{"formula": "NaI", "sg": "Fm-3m", "xc": "DFT-LDA", "cell length a [Å]": 6.260, "experimental value": "a = 6.473 Å (rocksalt, 298 K)"}
{"formula": "Ag2GeS3", "sg": "Cmc21", "xc": "HSE06 hybrid DFT", "cell length a [Å]": 11.956, "cell parameter along the b axis [Å]": 7.069, "unit cell dimension c [Å]": 6.447, "experimental value": "a = 11.79, b = 7.075, c = 6.342 Å (powder XRD refinement, on the paper's own axes)"}
{"formula": "IrGe", "sg": "Pnma", "xc": "r²SCANh", "E_f [eV/atom]": -0.40, "experimental value": "formation enthalpy -66.21 kJ/mol (direct synthesis calorimetry)"}
{"formula": "Ba3MgTa2O9", "sg": "P-3m1", "xc": "r²SCAN+D3", "cell length a [Å]": 5.762, "unit cell dimension c [Å]": 7.080, "experimental value": "a = 5.782, c = 7.067 Å (trigonal)"}
{"formula": "baryte (barium sulfate)", "xc": "vdW-DF2", "isotropic modulus of rigidity [GPa]": 18.0, "isotropic Young's modulus [GPa]": 48.7, "Poisson coefficient ν in the isotropic approximation": 0.350, "single-crystal elastic constant C11 [GPa]": 87.9, "single-crystal elastic constant C12 [GPa]": 48.3, "single-crystal elastic constant C13 [GPa]": 33.7, "experimental value": "shear modulus 23.8 GPa (barite, isotropic polycrystal average), Young's modulus 57.8 GPa (barite, polycrystal, natural massive barite), Poisson's ratio 0.33 (barite, isotropic polycrystal average)"}
{"formula": "BaCoF4", "sg": "Cmc21", "xc": "RPBE", "cell volume per atom [Å^3/atom]": 16.5, "experimental value": "volume 15.11 Å³/atom (296 K, diffraction)"}
{"formula": "RbPb2Br5", "sg": "I4/mcm", "xc": "PBE+D3", "E_f [eV/atom]": -1.17}
{"formula": "rutile iron(II) fluoride", "sg": "P42/mnm", "xc": "optB88-vdW", "single-crystal elastic constant C33 [GPa]": 167, "single-crystal elastic constant C44 [GPa]": 33.3, "single-crystal elastic constant C66 [GPa]": 74.7, "experimental value": "C33 184 GPa (1.5 K)"}
{"formula": "hexagonal erbium disilicide", "xc": "PET-OMat (a learned potential that was trained on PBE), at its own relaxed structure and not DFT's", "cell volume per atom [Å^3/atom]": 18.7}
{"formula": "orthorhombic terbium manganite", "xc": "PBE+D3", "remark": "in its own antiferromagnetic order; 4f moments left out", "net spin moment [μ_B/atom]": 0.00}
{"formula": "Zr5Sn3", "sg": "P63/mcm", "xc": "rVV10", "cell volume per atom [Å^3/atom]": 23.2}
{"formula": "Na2Mg(CO3)2", "sg": "R-3", "xc": "DFT (PBEsol)", "cell length a [Å]": 4.946, "unit cell dimension c [Å]": 16.300, "experimental value": "a = 4.939, c = 16.382 Å (single crystal, synchrotron single-crystal XRD)"}
{"formula": "CsInTe2", "sg": "C2/c", "case": "geometry from r2SCAN plus rVV10 nonlocal correlation", "xc": "r²SCANh", "calculated bandgap energy [eV]": 2.45, "experimental value": "CsInTe2 (I4/mcm): band gap 2.16 eV"}
{"formula": "orthorhombic perovskite strontium plumbate", "xc": "HSE06 hybrid DFT", "calculated Eg^dir [eV]": 1.41, "experimental value": "band gap 1.76 eV (optical)"}
{"formula": "C14 CaMg2", "xc": "SCAN", "cell volume per atom [Å^3/atom]": 28.0, "experimental value": "volume 28.74 Å³/atom (293 K, diffraction)"}
{"formula": "wurtzite cadmium selenide", "sg": "P63mc", "case": "geometry from r2SCAN plus rVV10 nonlocal correlation", "xc": "r²SCAN+rVV10 with independent particles and r²SCAN+rVV10's gap", "remark": "at long wavelengths", "refr. index": 2.58, "birefringence Δn": 0.0101, "experimental value": "refractive index 2.5 (infrared transparency range), size of the birefringence 0.019 (single crystal, positive uniaxial)"}
{"formula": "cubic perovskite TlMnCl3", "sg": "Pm-3m", "xc": "vdW-DF2", "calculated Eg^dir [eV]": 2.42}
{"formula": "Mg2GeSe4", "sg": "Pnma", "xc": "rev-vdW-DF2", "cell length a [Å]": 13.509, "cell parameter along the b axis [Å]": 7.859, "unit cell dimension c [Å]": 6.361}
{"formula": "tetragonal ADA (ammonium dihydrogen arsenate)", "xc": "DFT (PBE)", "cell volume per atom [Å^3/atom]": 10.0, "experimental value": "volume 9.53 Å³/atom (diffraction)"}
{"formula": "LuNiSi3", "sg": "Cmmm", "xc": "HSE06+D3", "cell length a [Å]": 3.820, "cell parameter along the b axis [Å]": 20.559, "unit cell dimension c [Å]": 3.814}
{"formula": "chalcopyrite zinc germanium arsenide", "sg": "I-42d", "xc": "r²SCAN+D4", "cell length a [Å]": 5.652, "unit cell dimension c [Å]": 11.156, "experimental value": "a = 5.672, c = 11.153 Å (chalcopyrite, 298 K)"}
{"formula": "K2Sn2S5", "sg": "C2/c", "xc": "PBE+D3", "cell length a [Å]": 11.040, "cell parameter along the b axis [Å]": 7.710, "unit cell dimension c [Å]": 11.598, "beta [degrees]": 107.85}
{"formula": "cubic barium stannate", "case": "geometry optimized with r2SCAN", "xc": "QSGW", "calculated bandgap energy [eV]": 4.21, "experimental value": "band gap 2.99 eV (cubic perovskite, single crystal, 300 K, optical absorption)"}
{"formula": "La4FeSb2S10", "sg": "Pbcm", "xc": "revPBE+D3", "cell length a [Å]": 14.892, "cell parameter along the b axis [Å]": 7.494, "unit cell dimension c [Å]": 12.978, "experimental value": "a = 15.066, b = 7.59, c = 13.341 Å (293 K, diffraction, on the paper's own axes)"}